We ran r2SCAN on OsO2Cl [P4/mmm] and found that its heat of formation is -0.85 eV/atom.

When B₂BaGe₂O₈ [P3̄c1, No. 165] is calculated with PBEsol, the heat of formation is -2.28 eV/atom.

We ran rev-vdW-DF2 on HgI₄Zn [P4̄m2, No. 115] and found that its heat of formation is -0.40 eV/atom.

We ran r2SCAN on barium tellurite [R3m, No. 160] and found that its heat of formation is -1.99 eV/atom.

We ran r²SCAN+rVV10 on tin arsenide [F4̄3m, No. 216] and found that its heat of formation is 0.18 eV/atom.

When Au₅Cd [R32, No. 155] is calculated with r2SCAN, the heat of formation is -0.10 eV/atom.

When H₅K₂Pd [I4/mmm, No. 139] is calculated with r2SCAN, the heat of formation is -0.30 eV/atom.

We ran r2SCAN on Hf₃NiTe₂Zr₃ [Amm2, No. 38] and found that its heat of formation is -0.60 eV/atom.

When AsIr₂SbZr₂ [P4̄m2, No. 115] is calculated with r²SCAN+rVV10, the heat of formation is -1.05 eV/atom.

In the lab, Ca2Si (Pnma) shows a formation enthalpy of -168 kJ/mol (powder, 298 K, Knudsen effusion mass spectrometry and microbalance). We ran HSE06 on Ca2Si [Fm-3m] and found that its heat of formation is -0.48 eV/atom.

When half-Heusler PtSnTh is calculated with r2SCAN, the heat of formation is -1.18 eV/atom.

Experiment gives PbWO4 (I41/a) a formation enthalpy of -1121 kJ/mol, or -1.937 eV/atom (298 K, Kubaschewski's thermochemical tables). When PbWO4 [P2/c] is calculated with HSE06, the heat of formation is -1.86 eV/atom.

We ran HSE06+D3 on H₂NSSb [Immm, No. 71] and found that its heat of formation is -0.16 eV/atom.

When Au₂O₄Zn [C2/c, No. 15] is calculated with r2SCAN, the heat of formation is -0.56 eV/atom.

We ran r2SCAN on LiP₃Zn₄ [Cm, No. 8] and found that its heat of formation is -0.38 eV/atom.

When MoO₄Pd [P4₂/m, No. 84] is calculated with HSE06, the heat of formation is -1.43 eV/atom.

Experiment gives PtGe (Pnma) a formation enthalpy of -91 kJ/mol (by direct synthesis calorimetry). When platinum monogermanide [P6₃/mmc, No. 194] is calculated with r2SCAN, the heat of formation is -0.44 eV/atom.

As measured, Li2Te (Fm-3m) has a formation enthalpy of -85 kcal/mol, or -1.23 eV/atom (298 K). We ran HSE06 on lithium telluride [P4̄3m, No. 215] and found that its heat of formation is -1.10 eV/atom.

When InSbSi2Te6 [R3] is calculated with r²SCAN+rVV10, the heat of formation is -0.22 eV/atom.

When Ca2MgPd2 [C2/m] is calculated with r2SCAN, the heat of formation is -0.46 eV/atom.

We ran r²SCAN+D4 on PSCl [Cc] and found that its heat of formation is -0.45 eV/atom.

We ran r²SCAN+rVV10 on BeC₂CaO₆ [C2, No. 5] and found that its heat of formation is -2.25 eV/atom.

When tungsten phosphide [I4₁md, No. 109] is calculated with r2SCAN, the heat of formation is -0.38 eV/atom.

When CMTC [I4̄, No. 82] is calculated with r2SCAN, the heat of formation is 0.15 eV/atom.

In the lab, Al(OH)3 (phase not stated) shows a formation enthalpy of -304.9 kcal/mol, or -1.889 eV/atom (291 K, precipitated). We ran r2SCAN on delta-aluminium hydroxide and found that its heat of formation is -1.88 eV/atom.

When AsRhS [Pca2₁, No. 29] is calculated with r²SCAN+rVV10, the heat of formation is -0.77 eV/atom.

We ran r2SCAN on Ge₂TaTi₂ [Pmc2₁, No. 26] and found that its heat of formation is -0.61 eV/atom.

We ran r²SCAN+rVV10 on Cs2PbClF3 [I4mm] and found that its heat of formation is -2.58 eV/atom.

We ran r2SCAN on BaCdTe₂ [P6₃mc, No. 186] and found that its heat of formation is -1.19 eV/atom.

We ran r2SCAN on MoP₂Ti [P6̄m2, No. 187] and found that its heat of formation is -0.95 eV/atom.

When NaSn2(AsO4)3 [R-3] is calculated with r²SCAN+rVV10, the heat of formation is -1.64 eV/atom.

When P₃Th [P6₃/mmc, No. 194] is calculated with r2SCAN, the heat of formation is -0.74 eV/atom.